Relaxed structures from a DFT study of Pt on B's site in BAs (F-43m)

They can include metastable forms and reference structures, such as a clean host or a free molecule. Learned potentials proposed many of the starting structures, and made any amorphous part.

A periodic cell (As64B63Pt, charge +1), relaxed in r2SCAN with forces of up to 0.18 eV/Å left:
128
Lattice="-9.5689 0 9.5689 0 9.5689 9.5689 -9.5689 9.5689 0" pbc="T T T"
B -4.79 4.792 0.01
B -7.164 7.171 0.02
B -2.415 0.001 2.414
B -7.173 4.781 2.391
B -2.386 4.771 2.387
B -9.559 7.145 2.425
B -4.776 7.168 2.394
B -9.558 11.979 2.419
B -7.101 9.561 2.464
As -3.585 3.581 3.584
As -5.979 5.976 3.588
As -8.368 8.375 3.599
As -10.751 10.756 3.59
B -4.788 0.011 4.788
B -9.56 4.788 4.782
B -4.782 4.778 4.782
B -0.009 4.792 4.79
B -11.961 7.178 4.791
B -7.175 7.171 4.787
B -2.395 7.168 4.776
B -9.565 9.565 4.793
B -4.784 9.556 4.784
B -11.955 11.955 4.779
B -7.172 11.963 4.795
As -5.98 3.583 5.98
As -8.37 5.977 5.983
As -3.589 5.976 5.978
As -10.761 8.37 5.987
As -5.982 8.368 5.981
As -13.152 10.767 5.981
As -8.371 10.764 5.986
As -10.764 13.154 5.98
B -2.465 9.56 7.101
B -7.163 0.016 7.163
B -11.962 4.789 7.176
B -7.178 4.775 7.178
B -2.392 4.782 7.173
B -14.354 7.183 7.182
B -9.566 7.171 7.179
B -4.788 7.171 7.174
B -0.02 7.172 7.165
B -11.959 9.569 7.178
B -7.177 9.565 7.177
B -14.349 11.959 7.175
B -9.569 11.961 7.177
B -4.795 11.962 7.173
B -7.183 14.359 7.182
As -8.376 3.578 8.377
As -10.762 5.977 8.374
As -5.983 5.977 8.37
As -13.15 8.372 8.376
As -8.373 8.37 8.373
As -3.6 8.373 8.369
As -15.537 10.765 8.38
As -10.764 10.766 8.373
As -5.986 10.764 8.371
As -13.155 13.157 8.373
As -8.374 13.155 8.374
As -10.766 15.542 8.377
Pt -9.606 0.11 9.607
B -9.566 4.776 9.566
B -4.782 4.788 9.561
B -2.425 7.145 9.56
B -11.957 7.171 9.57
B -7.179 7.172 9.566
B -14.343 9.568 9.571
B -9.568 9.568 9.567
B -4.793 9.564 9.565
B -16.699 11.991 9.572
B -11.96 11.962 9.568
B -7.177 11.96 9.568
B -2.421 11.979 9.559
B -9.569 14.349 9.569
As -10.755 3.576 10.754
As -13.15 5.976 10.766
As -8.373 5.977 10.761
As -15.53 8.374 10.773
As -10.763 8.371 10.763
As -5.987 8.37 10.762
As -13.151 10.766 10.766
As -8.373 10.765 10.763
As -3.592 10.757 10.752
As -15.518 13.183 10.773
As -10.765 13.155 10.765
As -5.981 13.154 10.764
As -13.178 15.531 10.77
As -8.376 15.541 10.766
As -17.723 10.881 10.941
As -10.888 17.786 10.888
B -7.176 4.789 11.962
B -9.569 7.172 11.957
B -4.789 7.178 11.961
B -11.958 9.566 11.959
B -7.178 9.568 11.959
B -14.344 11.963 11.965
B -9.568 11.961 11.959
B -4.78 11.955 11.956
B -11.96 14.354 11.959
As -10.766 5.976 13.151
As -13.154 8.37 13.153
As -8.376 8.371 13.151
As -15.508 10.769 13.198
As -10.766 10.766 13.151
As -5.982 10.766 13.152
As -17.932 13.178 13.183
As -13.155 13.162 13.156
As -8.373 13.157 13.154
As -10.771 15.532 13.178
As -15.552 15.553 13.161
As -13.176 17.936 13.178
B -9.572 9.567 14.344
B -11.964 11.962 14.344
B -7.176 11.96 14.349
B -7.182 7.183 14.355
B -14.354 14.358 14.354
As -10.774 8.374 15.531
As -13.198 10.769 15.509
As -8.38 10.766 15.536
As -10.774 13.183 15.518
As -17.941 15.544 15.542
As -15.539 17.94 15.54
As -15.553 13.166 15.553
As -13.161 15.553 15.553
B -9.571 11.99 16.701
As -10.943 10.88 17.724
As -17.848 17.851 17.85
As -13.184 13.178 17.932
As -15.542 15.543 17.94

A periodic cell (As64B63Pt, charge -1), relaxed in r2SCAN:
128
Lattice="-9.5689 0 9.5689 0 9.5689 9.5689 -9.5689 9.5689 0" pbc="T T T"
B -11.984 9.559 2.428
B -7.187 9.588 2.406
As -3.592 3.594 3.587
As -5.99 5.987 3.583
As -8.385 8.379 3.587
As -10.77 10.773 3.595
B -2.4 2.394 4.791
B -9.568 4.785 4.782
B -4.791 4.791 4.784
B -0.004 4.78 4.776
B -7.182 7.187 4.784
B -9.574 9.575 4.788
B -7.178 11.965 4.785
As -5.989 3.591 5.98
As -8.375 5.986 5.979
As -3.588 5.986 5.981
As -10.77 8.378 5.981
As -5.978 8.377 5.982
As -13.17 10.767 5.983
As -8.374 10.767 5.981
As -10.769 13.16 5.98
B -4.805 2.387 7.185
B -11.961 4.789 7.172
B -7.181 4.792 7.179
B -2.394 4.786 7.181
B -9.573 7.182 7.175
B -4.774 7.189 7.183
B -11.97 9.571 7.177
B -7.174 9.573 7.177
B -9.572 11.962 7.176
As -8.382 3.597 8.372
As -10.77 5.987 8.371
As -5.977 5.987 8.372
As -13.169 8.376 8.37
As -8.372 8.376 8.371
As -3.566 8.384 8.381
As -15.584 10.753 8.376
As -10.771 10.767 8.371
As -5.974 10.767 8.372
As -13.167 13.156 8.37
As -8.373 13.157 8.37
As -10.757 15.553 8.367
Pt -19.052 9.525 9.529
B -11.979 2.431 9.554
B -7.182 2.419 9.583
B -9.574 4.795 9.569
B -4.786 4.788 9.571
B -11.97 7.183 9.566
B -7.174 7.183 9.568
B -14.372 9.571 9.564
B -9.571 9.572 9.567
B -4.774 9.574 9.569
B -11.969 11.961 9.567
B -7.175 11.962 9.566
B -9.571 14.352 9.564
B -11.964 16.732 9.582
As -15.585 8.381 10.745
As -10.769 3.603 10.768
As -13.17 5.989 10.762
As -8.374 5.988 10.762
As -10.77 8.375 10.762
As -5.974 8.378 10.761
As -13.169 10.764 10.759
As -8.372 10.767 10.762
As -3.571 10.765 10.76
As -15.543 13.174 10.759
As -10.768 13.156 10.759
As -5.978 13.158 10.762
As -13.165 15.537 10.76
As -8.379 15.554 10.755
As -17.894 10.934 10.921
As -10.862 17.833 10.909
B -14.375 7.192 11.949
B -9.572 2.468 12.03
B -11.969 4.799 11.958
B -7.179 4.791 11.96
B -9.572 7.182 11.958
B -4.778 7.179 11.957
B -11.969 9.572 11.956
B -7.174 9.571 11.957
B -14.361 11.963 11.957
B -9.572 11.962 11.957
B -4.779 11.959 11.954
B -11.962 14.349 11.96
B -7.184 14.355 11.952
B -9.581 16.705 12.003
As -15.545 15.553 13.147
As -10.769 5.986 13.156
As -13.167 8.376 13.15
As -8.372 8.375 13.152
As -15.544 10.766 13.167
As -10.767 10.765 13.152
As -5.977 10.767 13.154
As -17.948 13.192 13.186
As -13.16 13.155 13.152
As -8.374 13.158 13.153
As -10.765 15.525 13.179
As -13.169 17.948 13.173
B -11.963 7.187 14.35
B -7.174 7.171 14.341
B -9.57 9.569 14.346
B -4.779 9.567 14.343
B -11.961 11.964 14.347
B -7.183 11.958 14.349
B -14.353 14.353 14.349
B -14.354 9.575 14.352
B -11.962 16.744 14.354
As -10.756 8.372 15.548
As -13.163 10.766 15.534
As -8.378 10.761 15.547
As -15.544 13.152 15.548
As -10.764 13.182 15.523
As -17.945 15.506 15.502
As -13.157 15.551 15.547
As -15.524 17.944 15.514
B -7.146 9.542 16.687
B -11.957 9.584 16.732
B -14.346 11.961 16.744
B -9.578 12.007 16.702
B -16.743 14.344 16.735
B -19.124 16.666 16.66
B -14.355 16.742 16.738
As -17.804 17.738 17.728
As -10.85 10.911 17.833
As -13.167 13.176 17.943
As -15.524 15.517 17.938
B -14.347 14.346 19.131
B -16.716 16.694 19.103

A periodic cell (As64B63Pt, atomic moments summing to 0.7 μB), relaxed in r2SCAN with forces of up to 0.12 eV/Å left:
128
Lattice="-9.5689 0 9.5689 0 9.5689 9.5689 -9.5689 9.5689 0" pbc="T T T"
B -4.783 4.783 0.001
B -2.435 0.002 2.432
B -9.569 7.159 2.415
B -9.563 11.998 2.434
As -3.589 3.589 3.587
As -5.983 5.984 3.586
As -8.374 8.379 3.591
As -10.764 10.766 3.594
B -4.782 0.007 4.78
B -2.393 2.394 4.786
B -9.565 4.786 4.782
B -4.787 4.785 4.784
B -0.004 4.784 4.781
B -11.962 7.178 4.785
B -7.18 7.178 4.784
B -9.57 9.57 4.787
B -4.784 9.564 4.783
B -7.175 11.962 4.787
As -5.984 3.586 5.98
As -8.373 5.979 5.982
As -3.588 5.983 5.98
As -10.765 8.373 5.981
As -5.983 8.373 5.98
As -13.157 10.767 5.981
As -8.373 10.766 5.981
As -10.765 13.16 5.981
B -4.786 2.392 7.178
B -11.962 4.786 7.175
B -7.182 4.778 7.179
B -2.39 4.789 7.178
B -14.347 7.175 7.171
B -9.569 7.176 7.176
B -4.788 7.177 7.176
B -11.961 9.569 7.176
B -7.178 9.569 7.176
B -9.569 11.963 7.176
B -4.788 11.961 7.174
As -8.381 3.58 8.378
As -10.765 5.98 8.371
As -5.984 5.979 8.37
As -13.155 8.373 8.371
As -8.374 8.372 8.371
As -3.595 8.377 8.37
As -15.549 10.758 8.371
As -10.765 10.766 8.37
As -5.983 10.766 8.371
As -13.156 13.159 8.371
As -8.373 13.159 8.371
As -10.757 15.556 8.371
B -9.571 4.783 9.568
B -4.784 4.786 9.563
B -11.961 7.176 9.567
B -7.179 7.175 9.567
B -2.418 7.158 9.566
Pt -19.11 9.564 9.55
B -14.35 9.569 9.566
B -9.569 9.569 9.567
B -4.79 9.569 9.567
B -16.719 11.981 9.571
B -11.96 11.963 9.566
B -7.178 11.963 9.567
B -2.433 11.993 9.56
B -9.568 14.356 9.565
As -10.762 3.584 10.759
As -13.156 5.979 10.763
As -8.374 5.98 10.762
As -15.547 8.376 10.759
As -10.765 8.372 10.763
As -5.984 8.373 10.762
As -13.155 10.766 10.762
As -8.373 10.767 10.763
As -3.597 10.765 10.761
As -15.529 13.176 10.767
As -10.763 13.16 10.761
As -5.984 13.16 10.763
As -13.175 15.534 10.766
As -8.375 15.557 10.755
As -17.801 10.9 10.929
As -10.91 17.83 10.905
B -11.959 4.781 11.956
B -7.177 4.787 11.96
B -14.353 7.178 11.956
B -9.57 7.175 11.958
B -4.788 7.178 11.959
B -16.702 9.572 12.002
B -11.961 9.569 11.958
B -7.178 9.57 11.958
B -14.347 11.962 11.96
B -9.569 11.963 11.957
B -4.789 11.963 11.959
B -11.96 14.354 11.957
B -7.181 14.359 11.956
As -10.766 5.979 13.153
As -13.157 8.373 13.154
As -8.373 8.372 13.151
As -15.522 10.769 13.181
As -10.764 10.765 13.152
As -5.983 10.766 13.155
As -17.94 13.182 13.181
As -13.155 13.159 13.153
As -8.374 13.159 13.153
As -15.549 15.549 13.153
As -10.769 15.534 13.173
As -13.182 17.942 13.179
B -11.96 7.178 14.349
B -7.174 7.175 14.344
B -9.569 9.568 14.346
B -11.962 11.961 14.346
B -14.352 14.353 14.35
B -7.181 11.96 14.351
As -10.762 8.375 15.543
As -13.181 10.768 15.522
As -8.375 10.757 15.545
As -15.549 13.157 15.548
As -10.769 13.174 15.528
As -17.939 15.524 15.519
As -13.155 15.549 15.547
As -15.52 17.938 15.517
B -9.559 7.137 16.695
B -12.003 9.569 16.701
B -9.573 11.979 16.717
B -16.744 14.35 16.741
B -16.698 19.129 16.694
As -10.925 10.891 17.8
As -17.782 17.788 17.774
As -13.181 13.179 17.938
As -15.522 15.525 17.936
B -16.701 16.707 19.124

A periodic cell (As27B26Pt, charge +2, net moment 1 μB), relaxed in HSE06 with forces of up to 0.12 eV/Å left:
54
Lattice="-7.1767 0 7.1767 0 7.1767 7.1767 -7.1767 7.1767 0" pbc="T T T"
B -2.434 2.439 0.021
B -4.742 4.74 0.021
B -2.413 0.031 2.401
B -4.787 2.39 2.408
B -0.022 2.419 2.402
B -7.153 4.76 2.402
B -2.389 4.788 2.407
B -4.763 7.148 2.401
As -3.588 3.59 3.59
As -5.988 5.987 3.589
As -8.364 8.369 3.59
B -4.769 0.021 4.777
B -7.163 2.415 4.774
B -2.388 2.39 4.778
B -9.565 4.787 4.793
B -4.787 4.789 4.778
B -0.013 4.764 4.774
B -7.176 7.178 4.784
B -2.406 7.158 4.777
B -4.787 9.568 4.793
As -5.989 3.612 5.976
As -8.369 5.986 5.978
As -3.608 5.991 5.977
As -10.744 8.365 5.977
As -5.983 8.369 5.978
As -8.363 10.744 5.977
B -4.761 2.418 7.126
B -2.414 4.761 7.126
B -7.178 4.796 7.181
B -9.562 7.174 7.181
B -4.79 7.182 7.181
B -7.174 9.559 7.18
As -8.375 3.609 8.366
As -10.748 5.976 8.366
As -5.985 5.99 8.37
As -8.367 8.366 8.37
As -3.604 8.38 8.366
As -5.977 10.746 8.366
As -10.764 10.766 8.393
As -13.013 8.525 8.512
As -8.516 13.008 8.512
B -4.793 4.794 9.567
B -7.176 7.178 9.574
B -9.559 9.561 9.567
As -8.362 5.988 10.768
As -10.761 8.388 10.77
As -5.99 8.368 10.768
As -13.146 10.767 10.768
As -8.383 10.765 10.768
As -10.768 13.144 10.77
As -8.552 8.565 13.049
As -12.977 12.968 13.049
As -10.764 10.766 13.155
Pt -7.176 7.178 14.327

A periodic cell (As27B26Pt, net moment 1 μB), relaxed in HSE06:
54
Lattice="-7.1767 0 7.1767 0 7.1767 7.1767 -7.1767 7.1767 0" pbc="T T T"
B -2.445 2.462 0.021
B -4.723 4.728 0.021
B -2.387 0.017 2.405
B -4.788 2.388 2.422
B -0.007 2.406 2.408
B -7.162 4.784 2.408
B -2.38 4.802 2.421
B -4.781 7.173 2.405
As -3.584 3.595 3.602
As -5.978 5.988 3.6
As -8.367 8.379 3.6
B -7.199 2.444 4.765
B -9.565 4.791 4.792
B -4.78 4.793 4.805
B -11.922 7.159 4.769
B -7.172 7.184 4.799
B -9.565 9.573 4.805
As -5.995 3.601 5.981
As -8.37 5.988 5.985
As -3.585 6.005 5.983
As -10.76 8.361 5.984
As -5.974 8.38 5.985
As -8.35 10.766 5.981
B -4.796 2.387 7.157
B -7.177 4.797 7.193
B -2.372 4.802 7.156
B -9.563 7.178 7.194
B -4.781 7.189 7.193
B -7.168 9.57 7.193
As -8.376 3.603 8.378
As -10.759 5.98 8.378
As -5.98 5.993 8.38
As -8.365 8.374 8.38
As -3.585 8.387 8.378
As -10.761 10.772 8.37
As -5.969 10.764 8.379
As -13.107 8.438 8.485
As -8.415 13.105 8.484
B -4.781 4.791 9.57
B -7.173 7.183 9.591
B -9.564 9.576 9.569
As -13.154 10.757 10.75
As -8.367 10.787 10.75
As -8.357 5.996 10.795
As -10.772 8.38 10.752
As -5.988 8.37 10.795
As -10.749 13.164 10.752
B -9.6 7.207 11.945
B -14.323 11.922 11.941
B -11.957 9.576 11.968
As -8.586 8.615 13.049
As -12.937 12.927 13.049
As -10.761 10.772 13.167
Pt -7.174 7.182 14.142

A periodic cell (As27B26Pt, charge +3), relaxed in HSE06 with forces of up to 0.16 eV/Å left:
54
Lattice="-7.1767 0 7.1767 0 7.1767 7.1767 -7.1767 7.1767 0" pbc="T T T"
B -2.408 2.411 0.004
B -4.767 4.765 0.004
Pt -7.175 7.177 0.104
B -2.425 0.045 2.412
B -4.777 2.398 2.383
B -0.032 2.43 2.415
B -7.142 4.746 2.415
B -2.398 4.777 2.383
B -4.751 7.131 2.412
As -3.587 3.588 3.575
As -5.989 5.983 3.596
As -8.363 8.369 3.596
B -4.78 0.052 4.766
B -7.131 2.395 4.768
B -2.393 2.394 4.769
B -9.566 4.784 4.795
B -4.782 4.781 4.769
B -0.044 4.78 4.768
B -2.394 7.124 4.767
B -7.176 7.176 4.784
B -4.785 9.569 4.795
As -5.985 3.613 5.97
As -8.368 5.984 5.974
As -3.615 5.983 5.971
As -10.737 8.369 5.971
As -5.983 8.368 5.974
As -8.367 10.74 5.97
B -4.752 2.424 7.113
B -2.423 4.752 7.114
B -7.177 4.792 7.171
B -9.562 7.174 7.171
B -4.789 7.179 7.171
B -7.175 9.561 7.171
As -8.371 3.604 8.353
As -10.749 5.977 8.35
As -5.985 5.987 8.357
As -8.367 8.366 8.357
As -3.603 8.376 8.35
As -5.98 10.748 8.353
As -10.765 10.764 8.404
As -12.961 8.573 8.549
As -8.567 12.957 8.55
B -4.798 4.799 9.564
B -7.176 7.176 9.555
B -9.553 9.553 9.564
As -8.37 5.979 10.729
As -5.982 8.373 10.729
As -10.754 8.394 10.774
As -8.391 10.749 10.777
As -13.138 10.78 10.776
As -10.775 13.136 10.774
As -8.508 8.507 13.009
As -13.02 13.023 13.009
As -10.764 10.764 13.152

A periodic cell (As27B26Pt, charge -3), relaxed in HSE06:
54
Lattice="-7.1767 0 7.1767 0 7.1767 7.1767 -7.1767 7.1767 0" pbc="T T T"
B -7.191 4.765 2.435
B -9.585 7.158 2.443
As -3.582 3.594 3.582
As -5.98 5.993 3.567
As -8.357 8.374 3.569
B -7.192 2.449 4.768
B -9.566 4.785 4.798
B -4.782 4.805 4.796
B -7.168 7.183 4.791
B -9.555 9.566 4.797
As -5.976 3.591 5.978
As -8.367 5.986 5.985
As -3.544 5.984 5.979
As -10.776 8.372 5.981
As -5.965 8.381 5.979
As -8.368 10.791 5.981
Pt -0.161 7.061 7.068
B -9.568 2.427 7.156
B -7.162 4.795 7.188
B -9.563 7.188 7.187
B -4.758 7.18 7.18
B -11.978 9.559 7.213
B -7.17 9.584 7.181
B -9.614 11.906 7.222
As -8.355 3.579 8.368
As -10.78 5.996 8.367
As -5.962 5.991 8.378
As -13.16 8.385 8.406
As -8.364 8.384 8.379
As -3.54 8.371 8.365
As -10.798 10.731 8.355
As -5.981 10.802 8.366
As -8.527 12.991 8.556
B -9.55 4.805 9.567
B -11.972 7.214 9.569
B -7.169 7.182 9.586
B -14.315 9.569 9.572
B -9.568 9.575 9.587
B -4.786 9.561 9.556
B -11.951 11.963 9.588
As -8.361 5.988 10.789
As -10.765 8.353 10.751
As -5.973 8.38 10.788
As -13.169 10.769 10.754
As -8.348 10.771 10.771
As -10.761 13.184 10.78
B -9.567 7.231 11.946
B -11.946 9.582 11.96
B -14.303 11.948 11.952
B -11.925 14.321 11.951
As -8.502 8.562 13.01
As -13.014 13.029 13.038
As -10.762 10.774 13.179
B -11.939 11.958 14.331

A periodic cell (As27B26Pt, charge -2, net moment 1 μB), relaxed in HSE06:
54
Lattice="-7.1767 0 7.1767 0 7.1767 7.1767 -7.1767 7.1767 0" pbc="T T T"
B -7.189 4.777 2.424
B -9.571 7.161 2.423
B -4.783 7.194 2.42
B -7.162 9.577 2.421
As -3.588 3.59 3.588
As -5.983 5.984 3.59
As -8.369 8.372 3.59
B -9.573 4.78 4.793
B -4.783 4.789 4.806
B -7.176 7.178 4.801
B -9.567 9.568 4.806
As -5.988 3.577 5.984
As -8.377 5.979 5.986
As -3.568 5.991 5.985
As -10.783 8.365 5.984
As -5.975 8.377 5.986
As -8.363 10.781 5.985
B -7.175 4.783 7.189
B -9.575 7.178 7.189
B -4.776 7.179 7.189
B -11.965 9.571 7.209
B -7.176 9.574 7.189
B -9.566 11.959 7.211
As -8.369 3.57 8.369
As -10.789 5.985 8.369
As -5.977 5.982 8.379
As -8.373 8.374 8.379
As -3.561 8.37 8.369
As -10.766 10.765 8.361
As -5.983 10.787 8.37
As -13.112 8.431 8.488
As -8.422 13.095 8.497
B -9.562 4.795 9.568
B -7.176 7.178 9.584
B -9.571 9.573 9.582
B -4.79 9.561 9.567
B -11.957 11.96 9.582
As -8.37 5.985 10.783
As -10.774 8.36 10.756
As -5.982 8.372 10.784
As -13.171 10.758 10.757
As -8.357 10.774 10.758
As -10.755 13.173 10.758
B -9.601 7.215 11.932
B -7.207 9.608 11.934
B -14.32 11.926 11.935
B -11.926 14.318 11.932
B -11.956 9.576 11.969
As -8.538 8.556 13.004
As -12.988 12.98 13.005
As -10.764 10.766 13.178
Pt -7.183 7.171 14.203
B -9.588 9.596 14.336
B -11.94 11.938 14.336

A periodic cell (As27B26Pt, charge +1, net moment 2 μB), relaxed in HSE06:
54
Lattice="-7.1767 0 7.1767 0 7.1767 7.1767 -7.1767 7.1767 0" pbc="T T T"
B -2.414 0.025 2.423
B -4.782 2.394 2.392
B -0.02 2.421 2.424
B -7.155 4.758 2.424
B -2.393 4.785 2.392
B -4.761 7.153 2.423
As -3.588 3.59 3.588
As -5.982 5.982 3.605
As -8.37 8.374 3.605
B -4.763 0.014 4.756
B -7.166 2.418 4.755
B -9.57 4.783 4.792
B -4.781 4.783 4.793
B -0.01 4.761 4.755
B -7.176 7.178 4.796
B -2.413 7.165 4.756
B -9.571 9.572 4.793
B -4.782 9.573 4.792
As -5.989 3.595 5.979
As -8.374 5.981 5.981
As -3.592 5.991 5.981
As -10.761 8.365 5.981
As -5.978 8.375 5.981
As -8.363 10.76 5.979
B -9.59 2.419 7.174
B -4.785 2.395 7.152
B -7.178 4.788 7.181
B -2.39 4.784 7.152
B -9.569 7.174 7.181
B -4.783 7.182 7.181
B -7.174 9.567 7.181
B -4.762 11.936 7.174
As -8.373 3.592 8.363
As -10.766 5.978 8.362
As -5.982 5.986 8.366
As -8.37 8.369 8.366
As -3.586 8.378 8.362
As -10.764 10.766 8.387
As -5.979 10.764 8.363
As -13.045 8.492 8.547
As -8.483 13.04 8.547
B -4.792 4.793 9.568
B -7.176 7.178 9.566
B -9.56 9.562 9.568
As -8.369 5.983 10.754
As -10.759 8.378 10.768
As -5.983 8.372 10.754
As -13.153 10.771 10.767
As -8.375 10.761 10.767
As -10.77 13.154 10.768
As -8.523 8.535 13.01
As -13.006 12.997 13.01
As -10.764 10.766 13.166
Pt -7.176 7.178 14.327

A periodic cell (As27B26Pt, charge +1), relaxed in HSE06 with forces of up to 0.21 eV/Å left:
54
Lattice="-7.1767 0 7.1767 0 7.1767 7.1767 -7.1767 7.1767 0" pbc="T T T"
B -2.48 2.485 0.052
B -4.695 4.694 0.052
B -2.393 0.021 2.381
B -4.798 2.379 2.443
B -7.162 4.78 2.382
B -2.377 4.8 2.443
B -4.782 7.158 2.381
As -3.588 3.59 3.606
As -5.987 5.987 3.581
As -8.365 8.369 3.581
B -7.204 2.443 4.785
B -9.565 4.79 4.787
B -4.791 4.795 4.787
B -11.927 7.159 4.793
B -7.176 7.178 4.784
B -2.425 7.196 4.793
B -9.561 9.561 4.787
B -4.787 9.566 4.787
B -7.148 11.912 4.785
As -5.995 3.613 5.979
As -8.37 5.986 5.977
As -3.606 5.997 5.981
As -10.746 8.359 5.981
As -5.982 8.37 5.977
As -8.357 10.742 5.979
B -4.779 2.401 7.131
B -2.396 4.778 7.131
B -7.182 4.8 7.191
B -9.558 7.171 7.192
B -4.794 7.184 7.192
B -7.17 9.556 7.191
As -8.382 3.618 8.384
As -10.739 5.97 8.384
As -5.987 5.991 8.383
As -8.365 8.365 8.383
As -3.613 8.386 8.384
As -13.082 8.452 8.442
As -5.97 10.738 8.384
As -10.764 10.766 8.371
As -8.446 13.08 8.442
B -7.19 2.398 9.559
B -4.785 4.785 9.563
B -7.176 7.178 9.598
B -9.567 9.57 9.563
As -13.149 10.747 10.744
As -8.38 10.785 10.744
As -8.35 5.997 10.811
As -10.774 8.383 10.751
As -6.002 8.359 10.811
As -10.755 13.15 10.751
As -8.624 8.648 13.101
As -12.905 12.884 13.101
As -10.764 10.766 13.154
Pt -7.176 7.178 14.099

A periodic cell (As27B26Pt, charge -1, net moment 2 μB), relaxed in HSE06 with forces of up to 0.11 eV/Å left:
54
Lattice="-7.1767 0 7.1767 0 7.1767 7.1767 -7.1767 7.1767 0" pbc="T T T"
B -2.435 2.44 0.015
B -4.725 4.723 0.015
As -3.58 3.582 3.587
As -5.978 5.978 3.569
As -8.359 8.363 3.569
B -7.199 2.428 4.771
B -9.56 4.777 4.785
B -4.782 4.786 4.786
B -7.169 7.17 4.78
B -9.555 9.555 4.786
As -5.98 3.586 5.975
As -8.364 5.976 5.975
As -3.579 5.982 5.976
As -10.758 8.359 5.976
As -5.973 8.365 5.975
As -8.357 10.755 5.975
B -7.169 4.783 7.183
B -9.559 7.169 7.183
B -4.779 7.172 7.183
B -11.937 9.584 7.173
B -7.168 9.557 7.183
B -9.577 11.934 7.173
As -8.365 3.583 8.371
As -10.759 5.973 8.371
As -5.974 5.978 8.378
As -13.08 8.445 8.437
As -8.363 8.363 8.378
As -3.578 8.368 8.371
As -10.757 10.759 8.358
As -5.973 10.757 8.371
As -8.433 13.074 8.437
B -9.549 4.791 9.584
B -11.954 7.178 9.567
B -7.169 7.17 9.588
B -4.788 9.549 9.584
B -14.338 9.566 9.567
B -9.563 9.565 9.571
B -11.951 11.953 9.572
B -7.176 11.952 9.567
B -9.559 14.34 9.567
As -10.771 8.357 10.747
As -13.158 10.744 10.746
As -8.356 10.773 10.745
As -10.743 13.16 10.747
As -8.355 5.982 10.797
As -5.983 8.358 10.797
B -9.597 7.201 11.947
B -14.315 11.912 11.948
B -11.917 14.316 11.947
B -11.953 9.563 11.962
As -8.577 8.59 13.04
As -12.936 12.926 13.039
As -10.757 10.759 13.162
Pt -7.167 7.17 14.128

A periodic cell (As27B26Pt, charge -1), relaxed in HSE06 with forces of up to 0.24 eV/Å left:
54
Lattice="-7.1767 0 7.1767 0 7.1767 7.1767 -7.1767 7.1767 0" pbc="T T T"
B -7.16 4.767 2.428
B -9.559 7.173 2.422
B -4.779 7.168 2.422
B -7.178 9.574 2.429
As -3.58 3.582 3.587
As -5.968 5.969 3.609
As -8.369 8.371 3.609
B -4.768 4.774 4.811
B -7.169 7.17 4.803
B -9.569 9.567 4.811
As -5.99 3.57 5.974
As -8.371 5.97 5.982
As -3.561 5.993 5.976
As -10.776 8.348 5.976
As -5.966 8.37 5.982
As -8.347 10.771 5.974
B -7.171 4.774 7.182
B -9.571 7.166 7.182
B -4.767 7.174 7.182
B -11.991 9.531 7.176
B -7.166 9.566 7.182
B -9.522 11.987 7.176
As -8.368 3.569 8.362
As -10.781 5.973 8.36
As -5.971 5.975 8.365
As -8.366 8.365 8.365
As -3.556 8.368 8.36
As -10.757 10.759 8.36
As -5.97 10.772 8.362
As -13.134 8.404 8.528
As -8.38 13.113 8.528
B -9.56 4.785 9.563
B -7.169 7.17 9.568
B -9.562 9.563 9.564
B -4.777 9.556 9.563
B -11.952 11.954 9.564
As -10.766 8.361 10.745
As -13.155 10.75 10.745
As -8.359 10.767 10.745
As -10.748 13.156 10.745
As -8.362 5.977 10.764
As -5.975 8.363 10.764
B -9.596 7.199 11.912
B -7.193 9.604 11.909
B -14.321 11.913 11.909
B -11.918 14.319 11.912
B -11.95 9.567 11.961
B -9.564 11.951 11.961
As -8.538 8.561 12.987
As -12.976 12.956 12.987
As -10.757 10.759 13.168
Pt -7.169 7.17 14.184
B -9.584 9.594 14.329
B -11.93 11.923 14.329

A periodic cell (As27B26Pt, charge +2, net moment 1 μB), relaxed in DD-RSH-CAM with forces of up to 0.10 eV/Å left:
54
Lattice="-7.1767 0 7.1767 0 7.1767 7.1767 -7.1767 7.1767 0" pbc="T T T"
B -2.434 2.439 0.021
B -4.742 4.74 0.021
B -2.413 0.031 2.401
B -4.787 2.39 2.408
B -0.022 2.419 2.402
B -7.153 4.76 2.402
B -2.389 4.788 2.407
B -4.763 7.148 2.401
As -3.588 3.59 3.59
As -5.988 5.987 3.589
As -8.364 8.369 3.59
B -4.769 0.021 4.777
B -7.163 2.415 4.774
B -2.388 2.39 4.778
B -9.565 4.787 4.793
B -4.787 4.789 4.778
B -0.013 4.764 4.774
B -7.176 7.178 4.784
B -2.406 7.158 4.777
B -4.787 9.568 4.793
As -5.989 3.612 5.976
As -8.369 5.986 5.978
As -3.608 5.991 5.977
As -10.744 8.365 5.977
As -5.983 8.369 5.978
As -8.363 10.744 5.977
B -4.761 2.418 7.126
B -2.414 4.761 7.126
B -7.178 4.796 7.181
B -9.562 7.174 7.181
B -4.79 7.182 7.181
B -7.174 9.559 7.18
As -8.375 3.609 8.366
As -10.748 5.976 8.366
As -5.985 5.99 8.37
As -8.367 8.366 8.37
As -3.604 8.38 8.366
As -5.977 10.746 8.366
As -10.764 10.766 8.393
As -13.013 8.525 8.512
As -8.516 13.008 8.512
B -4.793 4.794 9.567
B -7.176 7.178 9.574
B -9.559 9.561 9.567
As -8.362 5.988 10.768
As -10.761 8.388 10.77
As -5.99 8.368 10.768
As -13.146 10.767 10.768
As -8.383 10.765 10.768
As -10.768 13.144 10.77
As -8.552 8.565 13.049
As -12.977 12.968 13.049
As -10.764 10.766 13.155
Pt -7.176 7.178 14.327
